Simulation summary

LDA gives Zn2PBr in P3m1 a mean atomic volume of 21.8 Å3/atom.
mBJ predicts that AlGaN$_{4}$Sc$_{2}$ in P4/mmm (1/1 superlattice) has an effective mass of electrons of 0.35 m0.
LDA predicts that a nanosheet of In$_{2}$Te$_{3}$ (bilayer, 0° twist, Te atop Te) has a density of states N(E) averaged over approximately E$_{F}$ ± 0.2 eV of 0.459 states/eV per atom.
PBEsol gives HfTiBC in Pmc21 (1 + 1 superlattice) a density of states N(E) averaged over approximately E$_{F}$ ± 0.4 eV of 0.305 states/eV per atom.
r2SCAN+rVV10 gives a nanosheet of ordered InSe$_{0.5}$S$_{0.5}$ (remark: doubtful) an ionization potential of 6.58 eV.
PBE gives a nanosheet of SeTeZr (two monolayers in the same orientation, tellurium above selenium) (remark: doubtful: the smearing may have much effect on the result) a calculated electronic band gap of 0.17 eV.
PET-OMat-S (machine-learned potential) predicts that Cu$_{2}$IrNi in P3m1 has a G$_{VRH}$ of 76.78 GPa, a Young's modulus (Voigt–Reuss–Hill average) of 203.1 GPa, a C$_{11}$ of 332.1 GPa, a C$_{12}$ of 158.7 GPa, a C$_{13}$ of 113.6 GPa and a C$_{33}$ of 295.5 GPa.
MACE-MPA-0 (machine-learned potential) predicts that Co$_{3}$V in I4/mmm has a mean atomic volume of 11.1 Å3/atom. Experimentally, Co3V (P6/mmm) has a volume of 11.21 Å³/atom (diffraction).
PBE gives CdMgSe$_{4}$Zn$_{2}$ in P$\bar{4}$2m a mean atomic volume of 25.9 Å3/atom.
HSE06 gives a nanosheet of Se$_{2}$Ti (2L, θ = 180°, Se atop Se) an ionization potential of 6.49 eV.
r²SCAN predicts that ordered Cd$_{0.5}$Hg$_{0.5}$As$_{2}$ in P222$_{1}$ (2/2 superlattice) has a formation energy from the elements of -0.06 eV atom⁻¹.
PET-MAD-S 1.6 (machine-learned potential) predicts that CdMgZn2Se2S2 in Cmm2 (1 + 1 superlattice) has a mean atomic volume of 23.3 Å3/atom.
HSE06@PBE gives a nanosheet of SSeW (180°-twisted bilayer, S-on-W stacking) (remark: doubtful) an E$_{vac}$ − E$_{CBM}$ of 2.98 eV.
PBEsol predicts that As$_{2}$Pt in C2/c has a D$_{calc}$ of 9.749 g/cm³, a mean nearest-neighbour distance of 2.420 angstrom, a lattice parameter along the a axis of 7.193 angstrom, a b lattice parameter of 6.175 angstrom, a cell length c of 6.164 angstrom and a β (conventional cell) of 120.9 °. Measurements on As2Pt (pyrite, Pa-3) find a density of 10.58 g/cm³.
Stillinger-Weber (force field) predicts that Cd$_{3}$HgS$_{2}$Te$_{2}$ in P3m1 has a mean atomic volume of 29.1 Å3/atom.
PBE predicts that InAlNSb in P3m1 has a lattice parameter along the a axis of 3.941 angstrom, a cell length c of 6.617 angstrom, a D$_{calc}$ of 5.178 g/cm³, a mean nearest-neighbour distance of 2.177 angstrom and a ⟨d$_{NN}$⟩ for N of 1.872 angstrom.